DFT results

Calculations on a 2D form of beta-GaS [No. 194] (2-layer stack) with optB88-vdW yield a theoretical electronic band gap of 2.2 eV. In experiments on GaS (beta-GaS, hexagonal layered, P63/mmc), the band gap is 2.44 eV (few layers, 10.3 nm, spectroscopic imaging ellipsometry).

With PBEsol, we obtain for the (100) surface of WMo2 [Fmmm] (4.7 Å film) a theoretical electronic band gap of 0.0 eV.

Calculations on TaCoSb [F-43m] with PBE yield a theoretical electronic band gap of 0.0 eV.

Calculations on a 2D form of ScBiSb₂Te₆ with HSE06 yield a theoretical electronic band gap of 1.2 eV.

Calculations on the (110) surface of CsCl-type RbBr [Pm-3m] (11.5 Å film) with PBE yield a theoretical electronic band gap of 3.7 eV. In the lab, bulk RbBr (Fm-3m) shows an optical gap of 6.6 eV (lowest absorption peak).

Calculations on ordered Mg₃P₁.₅As₀.₅ [No. 166] with HSEsol yield a theoretical electronic band gap of 1.1 eV.

Calculations on vacancy-ordered double perovskite Rb₂SnBr₆ [No. 225] with HSE06 yield a theoretical electronic band gap of 2.3 eV.

With HSE06, we obtain for the (110) surface of NbTe4 [P4/mcc] (13.8 Å film) a theoretical electronic band gap of 0.0 eV. As measured, bulk NbTe4 (P4/mcc) has a band gap of 0 eV (metallic, no gap).

Calculations on Y4AgHg2In [R-3m] with PBEsol yield a theoretical electronic band gap of 0.0 eV.

With HSE06, we obtain for ordered Hf₀.₅Zr₀.₅SiS [No. 74] a theoretical electronic band gap of 0.0 eV.

Calculations on TaCo₂Al [No. 123] with PBE yield a theoretical electronic band gap of 0.0 eV.

With PBEsol, we obtain for MgY₂C₂(11-20) [No. 187] (7.5 Å thick film) (remark: doubtful: the gap is so narrow that the bands may be crossed or inverted) a theoretical electronic band gap of 0.1 eV.